Simulation summary

DFT-r2SCAN predicts that the (112) surface of Ca2ReC2 (Pnma) has a surface energy σ of 1.28 J/m^2.
DFT-PBEsol gives triclinic Bi3 F16 Rb4 Sb1 (#1) a bulk modulus K of 26 GPa.
time-dependent r2SCAN predicts that hexagonal C4 Ir1 W5 (#187) has an energy loss at the strongest EEL peak by time-dependent density functional theory of 28.2 eV.
DFT-r2SCAN gives trigonal As2 Mg1 Zn2 (#164) a V/N of 19.0 Å³ per atom.
phonons alone in PBEsol, at 300 K gives tetragonal Ge1 Zr2 (#140) a 300 K mean free path of conduction electrons of 8.9 nm.
r2SCAN+rVV10 with the gap of HSE06, with independent particles gives orthorhombic Ag1 In1 Se1 Te1 (#33) an optical constant k of the film at 248 nm of 1.60 and a thin-film refractive index (n) at λ = 248 nm of 2.66.
Measurements on Au1 Se1 (C2/m) find a volume of 23.02 Å³/atom (diffraction). r2SCAN+D4 gives monoclinic Au1 Se1 (#12) a V/N of 24.0 Å³ per atom.
DFT-r2SCAN predicts that orthorhombic Al1 Ga1 O4 Zn1 (#74) has a V/N of 9.9 Å³ per atom.